First-principles data

DFT (PBEsol) gives B2 PdAl(110) (Pm-3m) (6.5 Å thick film) a N(E) within ~0.2 eV of E<sub>F</sub> of 0.444 states/eV per atom. DFT (r2SCAN) gives a neutral iridium-site vacancy in WIrO<sub>4</sub> (I4<sub>1</sub>md) (calculated in a cell of 24 atoms) a N(E) within ~0.4 eV of E<sub>F</sub> of 0.219 states/eV per atom. RPBE predicts that Hf<sub>3</sub>TiNb<sub>2</sub>N<sub>6</sub>(100) (C2/m) (20.0 Å thick film) has a work function Φ of 2.14 eV. DFT (LDA) gives MoCrSi<sub>2</sub> (P2<sub>1</sub>) (remark: doubtful: it includes the strain energy of another functional's geometry) a ΔE<sub>f</sub> of -0.29 eV/atom. DFT (r2SCAN) gives rhombohedral Bi(11-20) (6.9 Å thick film) (remark: doubtful: it includes the strain energy of another functional's geometry) a surface energy σ of 0.43 J m⁻². Measurements on Bi (phase not stated) find a mean surface energy of 0.5 J/m² (513 K). PBE+D3(BJ) predicts that a freestanding sheet of 1T-SnS<sub>2</sub> (N = 3 layers) has an EA of 5.24 eV. Measurements on SnS2 (P-3m1) find an electron affinity of 4.24 eV. DFT (PBEsol) predicts that Ga<sub>2</sub>AlAs<sub>3</sub>(010) (Imm2) (12.1 Å thick film) has an IP of 5.12 eV. SevenNet-l3i5 (machine-learned potential) predicts that YTaO<sub>4</sub> (I-4m2) has an average volume per atom of 15.1 Å³/atom. In the lab, YTaO4 (P2/c) shows a volume of 12.21 Å³/atom (diffraction). DFT (LDA) gives LaB<sub>5</sub>C(110) (P4mm) (14.7 Å thick film) (remark: doubtful: it includes the strain energy of another functional's geometry) a surface energy σ of 2.37 J m⁻². MACE-MPA-0 (machine-learned potential) predicts that Ni2InSb (Pmn21) has a min. optical phonon freq. at Γ (imag. as negative) of 80.32 cm^-1. vdW-DF-C09 predicts that Ge<sub>3</sub>Sn<sub>2</sub>SiN<sub>8</sub> (Pm) has a CBM effective mass of 0.22 mₑ. DFT (PBE) gives SrCaBr<sub>4</sub>(11-20) (R-3m) (7.8 Å thick film) a nearest-neighbor distance averaged over all atoms of 3.044 Å, a film thickness t from the outermost nuclear positions of 5.360 Å and a shortest interatomic distance d<sub>min</sub> of 2.915 Å. WC gives InAlZnO<sub>4</sub> (Cm) a hole eff. mass (directional harmonic avg.) of 2.468 mₑ. DFT (r2SCAN) predicts that V<sub>4</sub>Fe<sub>4</sub>BiSb<sub>3</sub> (P-43m) has a CBM effective mass of 0.60 mₑ. MACE-MPA-0 (machine-learned potential) predicts that a neutral tin-site vacancy in alpha-SnSe (Pnma) (32-site supercell, μ_Se at the Se-rich limit) (remark: doubtful: it includes the strain energy of another functional's geometry) has an E<sub>f</sub> of 0.41 eV. DFT (PBEsol) predicts that RbKHgO<sub>2</sub> (Cmcm) has a mass per unit volume of 5.231 g/cc, a nearest-neighbor distance averaged over all atoms of 2.262 Å, a unit-cell edge length a of 5.689 Å, a b-axis length of 14.08 Å, a unit-cell parameter c of 5.661 Å and a mean interatomic distance between potassium and its 5 nearest neighbouring atoms of 2.816 Å.